crystal & space group & system & functional & remark & result & experiment \\
\hline
Y$_2$FeCo$_3$ intermetallic & P6$_3$/mmc, No. 194 & (10$\bar{1}$0) facet, d$_{slab}$ = 8.8 Å & DFT (r2SCAN) & doubtful: it includes the strain energy of another functional's geometry & surface energy per unit area 1.27 J/m² & - \\
AuAgIn intermetallic & P3m1, No. 156 & Zn incorporated on the In sublattice (ZnIn) (site 4 of 4), 1-in-16 replacement & r2SCAN+SOC & - & N(E) within ~0.4 eV of E$_F$ 0.287 states/eV per atom & - \\
TiSiNbGe$_3$ & C2, No. 5 & neutral Si antisite on the Nb site (SiNb), simulation box of 36 atoms & DFT (r2SCAN) & - & average nearest-neighbor outward relaxation at the defect site -0.006 Å; maximum atomic displacement in the host lattice 0.292 Å & - \\
Sc$_3$RuAg$_2$ intermetallic & P4/mmm, No. 123 & neutral Sc vacancy (VSc) (14-fold site), 24 atoms per supercell, pure elements as reference & DFT (r2SCAN) & - & E$_{form}$ 1.86 eV & - \\
YPtPdIn intermetallic & P6$_3$mc, No. 186 & neutral Pd self-interstitial (Pd$_{i}$), 32 atoms per supercell, pure elements as reference & PET-MAD-S 1.6 (machine-learned potential) & - & E$_{form}$ -0.19 eV & - \\
Pt$_2$GeBi & Pbcm, No. 57 & - & r2SCAN+SOC & - & N(E) within ~0.4 eV of E$_F$ 0.432 states/eV per atom & - \\
MgSn$_2$ intermetallic & R32, No. 155 & Mn incorporated on the Mg sublattice (MnMg), 1-in-8 replacement & MACE-MPA-0 (machine-learned potential) & - & energy of substitution 0.85 eV & - \\
Zr$_4$IrGa intermetallic & P4/mcc, No. 124 & neutral Zr vacancy (VZr), simulation box of 24 atoms & OFR2 & - & N(E) within ~0.4 eV of E$_F$ 1.140 states/eV per atom & - \\
Nb$_2$Pd intermetallic & Fmmm, No. 69 & (1 0 0) facet, d$_{slab}$ = 9.0 Å & hybrid DFT (HSE06) & doubtful: it includes the strain energy of another functional's geometry & surface energy per unit area 2.44 J/m² & - \\
B20 iron monosilicide & - & - & revPBE0 & - & calculated maximum gap around the Fermi energy 2.270 eV; calculated E$_{gap}$ (HOMO-LUMO) 2.270 eV & band gap = 0.07 eV (cubic B20, single crystal, 10 K, infrared reflectivity with Kramers-Kronig analysis) \\
scandium sulfide (Sc$_5$S$_2$) & C2/c, No. 15 & (1 0 0) facet, d$_{slab}$ = 14.5 Å & DFT (r2SCAN) & - & N(E) within ~0.2 eV of E$_F$ 0.974 states/eV per atom & - \\
Ag$_5$Al intermetallic & P$\bar{6}$2m, No. 189 & (10$\bar{1}$0) facet, d$_{slab}$ = 17.1 Å & DFT (PBEsol) & - & surface energy per unit area 1.19 J/m² & - \\
CaLa$_2$Ru intermetallic & C2/m, No. 12 & - & DFT (r2SCAN) & - & E$_f$ -0.21 eV/atom & - \\
Sr$_3$Tl$_6$As$_4$P$_2$ & P$\bar{1}$, No. 2 & - & PET-OMAD-S (machine-learned potential) & - & E$_f$ -0.39 eV/atom & - \\
scandium bismuth selenide (ScBiSe$_3$) & P2$_1$/m, No. 11 & (0 1 0) facet, d$_{slab}$ = 7.9 Å & DFT (PBEsol) & - & CBM depth below vacuum 4.40 eV & - \\
LaRhSi2 & Cmcm & (001) surface, 8.4 Å film & rev-vdW-DF2 & - & WF 4.06 eV & - \\